First-principles data

Q: What does r2SCAN+rVV10 give for Th4LiSb2Te3 (space group R-3m)?
A: The formation energy is -1.2 eV/atom.

Q: What does DFT-HSE06 give for Sr3Sn4Se7 (space group P21/c)?
A: The calculated band gap is 1.3 eV.

Task: estimate the VASP (PBEsol with hybrid band edges) result for WS2 (dopant: Ta, doping density: 10^20/cm³, growth: 900 °C at anion share 0).
Answer: log10 of the holes per cm³ 18.79 and supersaturation -0.415 eV

Task: estimate the VASP (tuned hybrid, single points) result for a hole in MgO under strains of −1% and +1%.
Answer: hopping barrier 0.180 eV and optical depth 1.79 eV

Q: What does r2SCAN+rVV10 give for PbGe2O6 (space group P-31m)?
A: The net magnetic moment is 0.0 μB/atom.

Q: What does r2SCAN+rVV10 give for LaI2 (space group C2/m)?
A: The largest atomic moment is 0.41 μB, the magnetisation is 0.00 T and the lead of parallel spins over the best other order is -3 meV per magnetic atom.

Q: What does DFT-r2SCAN give for V2Ca2O7 (space group C2/m)?
A: The volume is 15 Å³/atom.

Q: What does DFT-HSE06 give for the (111) face of diamond strained by −1% with two-thirds of its sites occupied by fluorine and one-third by hydrogen?
A: The ionisation potential is 7.24 eV and the electron affinity is 1.91 eV.

Q: What does our DFT code (r2SCAN) give for SnS (dopant: Na, doping density: 10^20.2/cm³, growth: 700 °C at anion share 0.9)?
A: The log10 of the holes per cm³ is 20.45 and the log10 of the compensating charge per cm³ is 15.96.

Q: What does our DFT code (r2SCAN) give for silicon containing 10^20.62 zinc atoms per cm³ and grown at 900 °C (remark: in holes, at the solubility limit)?
A: The log10 of the doping limit per cm³ is 15.68.

Task: estimate the DFT-r2SCAN result for GaN: GaN with 2 N and 2 H added, in charge state +2, structure 43a6ac.
Answer: energy from the start -4.13 eV

Task: estimate the VASP (PBE, half hole) result for Cl–Si–Si–Cl dimers at +1% strain.
Answer: Si 2p shift of the left atom 0.75 eV and Si 2p shift of the right atom 0.75 eV

Task: estimate the optB86b-vdW result for Sc2CBr2 (space group R-3m).
Answer: volume 20 Å³/atom

Q: What does DFT-r2SCAN give for Ho2RhSi3 (space group P63/mmc)?
A: The volume is 19 Å³/atom.
Measurements on Ho2RhSi3 (P-62c) find a volume of 18.41 Å³/atom (diffraction).

Task: estimate the DFT-PBEsol result for (111)-oriented silicon with 66.7% H and 33.3% I surface coverage at −3% strain.
Answer: grafting energy -0.272 eV per site

Task: estimate the r2SCAN+rVV10 result for the (10-12) surface of LaCuPb (space group P63/mmc).
Answer: surface energy 1.0 J/m2